Computed values

Crystal & Symmetry & Case & Functional & Remark & Result & expt. \\
\hline
PtPd5 & C2/m & (010) slab, 16.5 Å thick film & r²SCAN+SOC & - & computed band gap E_g 0.00 eV & - \\
V3Mo4 & R-3 & point defect Mo_V^{0}, Mo-rich environment, 28 atoms per supercell & r²SCAN+SOC & - & formation energy -0.23 eV & - \\
1T-cobalt diselenide & - & - & r²SCAN+rVV10 & - & atomic volume 17.8 A^3/atom & CoSe2 (Pa-3): volume = 16.76 Å³/atom (diffraction) \\
Mo2S2SeTe & C2/m & freestanding sheet, 2-layer stack & rVV10 & - & CBM effective mass 0.62 m_0 & - \\
Co3CuAl4 & P4/mmm & point defect Ge_Al (13-fold site), 1 in every 16 substituted & DFT-PBEsol & doubtful & net μ_spin per cell 0.277 Bohr magnetons & - \\
Pt2Cu3Al2 & R3m & (11-20) slab, 5.5 Å thick film & BEEF-vdW & - & work function 4.66 eV & - \\
RbHgBr3 & C2/m & (001) surface, 15.3 Å film & DFT-HSE06 & - & surface formation energy 0.05 J m-2 & - \\
Fe2Sb3 & R-3c & (10-11) slab, 5.2 Å thick film & AM05 & - & work function 4.42 eV & - \\
Li4Sr4AsP3 & Pm & - & DFT-PBEsol & - & v_L (polycrystal) 4.955 km/s; v_t (polycrystal) 2.986 km/s; elastic Debye temperature θ_D 354.1 K & - \\
Ti2Pt2S3Se5 & Pm & point defect v_S^{0} (site 2 of 3), 24-atom simulation cell & BEEF-vdW & - & DOS near E_F (about ±0.4 eV) 0.365 states/eV per atom & - \\
D022 NbPd3 & I4/mmm & point defect Pb_Nb, 1 in every 9 substituted & DFT-r2SCAN & - & ΔE_sub 0.84 eV & - \\
InGa5AsSb5 & P2 & neutral Ga vacancy (site 2 of 3), 24-atom cell, from the pure elements & DFT-HSE06 & doubtful: it includes the strain energy of another functional's geometry & formation energy 2.96 eV & - \\
Cu2SnS3 (dicopper tin trisulfide) & Cmc2_1 & (110) slab, 11.4 Å thick film & DFT-PBEsol & - & surface formation energy 0.45 J m-2 & - \\
Sc2Co3Ga & R-3m & Er substituting for Sc, 1 in 8 & DFT-PBEsol & - & unit-cell parameter a 4.990 Å; cell length c 11.50 Å; average distance from the dopant site to its 16 nearest neighbors 2.936 Å; ΔV_atom/V_atom 1.190 % & - \\
Ga5PAs3Sb & R3m & (11-20) slab, 4.0 Å thick film & DFT-r2SCAN & - & computed minimum vertical band gap 2.008 eV & - \\
In3AlAs2Sb2 & R3m & Sn substituting for In (next to 1 As and 3 Sb), 1 in 12 & PET-MAD-S 1.6+D3(BJ) (machine-learned potential) & - & ΔE_sub 0.45 eV & - \\